β-GaN was studied in PBE+D3(BJ), where its formation energy equals -0.49 eV/atom. Experiment gives GaN (P63mc) a formation enthalpy of -160 kJ/mol (298 K, thermochemical tables).
orthorhombic ZrSi2C2Sn [No. 44] was studied in MACE-MPA-0 (machine-learned potential), where its mean atomic volume equals 15.7 Å³/atom.
Within DFT (PBE), tetragonal NbTe4 [No. 124] is found to have a unit-cell parameter a of 6.620 Å, a unit-cell parameter c of 6.936 Å, a density of 6.593 g/cm^3 and an average nearest-neighbor distance ⟨d_NN⟩ of 2.902 Å. Experimentally, it has a = 6.499, c = 6.837 Å (subcell of incommensurately modulated structure).
tetragonal Cu2GaN2I [No. 119] was studied in BLYP, where its mean atomic volume equals 15.2 Å³/atom.
Ce2ZnZrO6 [Fm-3m] was studied in SevenNet-0 (machine-learned potential) (remark: without LO-TO splitting), where its highest phonon wavenumber at q = 0 (without LO–TO splitting) equals 800 cm^-1.
MnFeCo3Ni3 [P-4m2] was studied in MEAM (force field), where its minimum optical phonon frequency ω_min at the Γ point (imaginary modes negative) equals 141.1 cm^-1.
Within DFT (PBEsol), Ni2STe [R3m] (-3.6% biaxial strain in the (0001) plane) is found to have an electronic density of states near the Fermi level (within about 0.2 eV) of 0.549 states/eV per atom and an average v_F of 5.613 10⁵ m/s.
Within SevenNet-0 (machine-learned potential), hexagonal WCr3N4 [No. 187] (biaxial ε_∥ = -0.8%, (11-20) plane) is found to have an energy relative to the unstrained structure of 1.667 meV atom⁻¹ and an average in-plane stress (tensile positive) of -3.667 GPa.
wurtzite CdSe [P63mc] was studied in PET-OMAD-S+D3(BJ) (machine-learned potential), where its stiffness matrix element C44 equals 11.34 GPa, its ν (Hill average) equals 0.393, its v_L (polycrystal) equals 3.544 km/s, its transverse wave speed c_T in a polycrystalline solid equals 1.490 km/s and its Debye temperature from elastic constants equals 166.7 K. Experiment gives it a C44 of 13.2 GPa, a Poisson's ratio of 0.38 (polycrystal, 295 K, from pulse-echo speeds of sound), a longitudinal speed of sound of 3.86 km/s (single crystal, 300 K, piezoelectrically active mode), a transverse speed of sound of 1.54 km/s (300 K) and a Debye temperature of 181 K.
Within DFT (PBE), MgCu2-type LuAl2 is found to have a mean atomic volume of 19.5 Å³/atom.
tetragonal Cd6ZnS7 [No. 119] (-3% (110) biaxial strain, out-of-plane dimension fixed) was studied in DFT-LDA, where its reciprocal of the direction-averaged inverse hole effective mass equals 0.278 m_e and its average in-plane stress (tensile positive) equals -5.119 GPa.
Within HSE06@PBE, trigonal ordered ZrS1.8Se0.2 [No. 156] is found to have a computed smallest direct gap of 2.066 eV.